crystal	symmetry	observed	theory	volume [Å³/atom]
monoclinic Ga2HfMoO8	#8	-	DFT-r2SCAN	12.6
gamma-indium(II) selenide	-	-	PBE+D3(BJ)	29.3
RbKS3	Cmc21	-	revTPSS	29.3
Hg4TeS3	P-43m	-	Stillinger-Weber (force field)	27.1
monoclinic Cl2Li5N	#10	-	DFT-PBE	14.1
orthorhombic Pb4SSe2Te	#47	-	DFT-PBEsol	29.0
rhombohedral SbScSeTe2	#160	-	PET-MAD-S 1.6+D3(BJ) (machine-learned potential)	29.0
Lu2TaNbO8	P2	-	MACE-MPA-0 (machine-learned potential)	12.1
rhombohedral C2ScTa	#166	-	PET-MAD-S 1.6 (machine-learned potential)	11.8
triclinic cesium strontium chloride (CsSrCl3)	#1	-	PET-OMat-S+D3(BJ) (machine-learned potential)	36.2
CuPt-ordered InAlP2	R3m	-	DFT-PBEsol	22.8
monoclinic AlGaIn3Sb5	#8	-	PET-OMAD-S (machine-learned potential)	32.1
trigonal Si3Sn	#156	-	DFT-r2SCAN	23.5
monoclinic Ge3Sn4	#12	-	DFT-PBE	25.5
Tl3AsSe2S	Cm	-	DFT-r2SCAN	29.4
hexagonal HfMoN2	#187	-	PET-OMat-S (machine-learned potential)	10.9
Sc3CuAu2Si3	Amm2	-	DFT-PBEsol	16.3
trigonal CaGaGeH	#156	volume 17.90 Å³/atom (diffraction)	SevenNet-0+D3(BJ) (machine-learned potential)	17.0
trigonal Na6OS5	#157	-	DFT-r2SCAN	21.0
tetragonal GeSn	#119	-	rVV10	30.6
tetragonal Al2NiRu	#123	-	DFT-PBE	12.9
monoclinic Ni3Sn4	#12	volume 17.86 Å³/atom (diffraction)	PET-OMat-S (machine-learned potential)	18.2
monoclinic Al3Ga2InP2Sb4	#5	-	DFT-PBEsol	26.6
tetragonal diindium pentatelluride (In2Te5)	#87	In2Te5 (C2/c): volume 35.19 Å³/atom (diffraction)	PET-MAD-S 1.6 (machine-learned potential)	36.1